Calculated properties

formula; symmetry; case; theory; remark; result; measured
HgGe2O5; P-1; -; AK13; -; calculated minimum direct band gap 2.202 eV; -
HgZn4S3Se2; Imm2; -1.2% biaxial strain in the (100) plane; PBEsol; -; calculated minimum direct band gap 0.961 eV; -
CIN; No. 160; -; HSE06+D3; -; calculated minimum direct band gap 5.850 eV; -
C31H19N3; No. 9; -; LDA; -; calculated minimum direct band gap 2.178 eV; -
InTlNi4Hf4Sb2; No. 82; using the Hf4Pt4TlInSb2 cell parameters; HSE06; -; calculated minimum direct band gap 0.321 eV; -
Zn3Pb3S2Se4; No. 156; -; HSE06; -; calculated minimum direct band gap 1.424 eV; -
iron bromide FeBr3; No. 148; at 0.5 GPa; HSE06; -; "calculated minimum direct band gap 2.447 eV; largest local magnetic moment (spin contribution) 4.088 Bohr magnetons"; FeBr3 (R-3) at ambient pressure: ordered moment = 4.9 μB (single crystal, for Fe, 4.8 K, single-crystal neutron diffraction)
magnesium titanium oxide Mg2TiO4; No. 74; -2.4% (010) biaxial strain; HSE06; -; "calculated minimum direct band gap 5.117 eV; E_strain 12.19 meV/atom; average in-plane stress (σxx + σyy)/2 (tensile > 0) -7.431 GPa"; -
willemite-II Si3N4; I-43d; -; PBE0@PBE; -; calculated minimum direct band gap 6.440 eV; Si3N4 (cubic spinel, Fd-3m): band gap = 4.8 eV (powder, soft X-ray absorption and emission spectroscopy)
Al7P6Sb; Cm; at 1 GPa; r²SCANh; -; calculated minimum direct band gap 1.277 eV; -
ordered Cd0.75Zn0.25Se0.625Te0.375; No. 156; -; optB88-vdW; doubtful: the gap is so narrow that the bands may be crossed or inverted; calculated minimum direct band gap 0.050 eV; -
lead cadmium telluride Pb3CdTe4; No. 166; +1.2% (0001) biaxial strain; HSE12+SOC; -; calculated minimum direct band gap 0.578 eV; -
copper titanium tungsten selenide Cu6TiWSe8; No. 216; -; HSE06; -; calculated minimum direct band gap 1.808 eV; -
hafnium tin platinum sulfide HfSn2PtS8; No. 156; -; evGW0@PBEsol; -; "calculated minimum direct band gap 2.253 eV; median optical transition energy 5.462 eV"; -
C6H8N10O10; No. 2; -; HSE06+D3; -; calculated minimum direct band gap 3.595 eV; -
pyrite-type ZnO2; -; -; BLYP; -; calculated minimum direct band gap 2.489 eV; -
Sn2GeS6; R-3; -; HSE06; -; calculated minimum direct band gap 2.205 eV; -
barium zirconium oxide BaZrO3; No. 140; -; evGW@r²SCAN; -; "calculated minimum direct band gap 5.490 eV; median optical transition energy 10.69 eV"; BaZrO3 (cubic perovskite, Pm-3m): smallest direct gap = 4.89 eV (UV-visible transmittance)
cesium silver gold selenide CsAgAu2Se2; No. 12; +1.6% biaxial strain parallel to (001), zero out-of-plane strain; r2SCAN; -; calculated minimum direct band gap 2.239 eV; -
K2PbAs2; Ibam; -; HSE06; -; calculated minimum direct band gap 1.203 eV; -
C6H2B2Cl2S4; No. 2; -; HSE06+D3(BJ); -; calculated minimum direct band gap 4.094 eV; -
Bi3SbSeTe5; No. 6; +0.5% (001) biaxial strain; mTASK; -; calculated minimum direct band gap 0.811 eV; -
Be3Cd5S7Te; No. 8; -; r²SCAN0; -; calculated minimum direct band gap 3.313 eV; -
ordered BeSe0.5S0.5; No. 115; -; rSCAN; -; calculated minimum direct band gap 3.193 eV; -
RbReO4; I41/a; +1% biaxial strain in the (100) plane; PBEsol0; -; calculated minimum direct band gap 6.443 eV; -
Zn3P2O8; No. 2; uniaxial strain ∥ [010]: -1.5%; HSE06; -; "calculated minimum direct band gap 5.550 eV; directionally averaged hole effective mass (harmonic mean) 1.766 m0; E_strain 0.618 meV/atom; uniaxial stress (tension positive) -1.131 GPa"; -
zinc indium aluminum telluride Zn3InAlTe6; No. 146; -; GW (G0W0@HSE06); -; calculated minimum direct band gap 2.346 eV; -
TaRbP2O8; No. 12; uniaxial strain ∥ [001]: +0.5%; DD-RSH-CAM; -; calculated minimum direct band gap 7.408 eV; -
C12H12Sb2S2; P-1; at 3 GPa; HSE12s; -; calculated minimum direct band gap 1.951 eV; -
mercury tungsten fluoride HgWF6; No. 148; -; HSE06; -; "calculated minimum direct band gap 1.905 eV; median optical transition energy 6.550 eV"; -
zirconium tin sulfide ZrSnS4; No. 115; -3% [001] uniaxial strain, lateral dimensions fixed; HSE06; -; "calculated minimum direct band gap 1.847 eV; E_strain 4.814 meV/atom; uniaxial stress (tension positive) -2.086 GPa"; -
1T-PtS2; -; +3% biaxial strain parallel to (10-10), zero out-of-plane strain; DSH; -; calculated minimum direct band gap 1.573 eV; -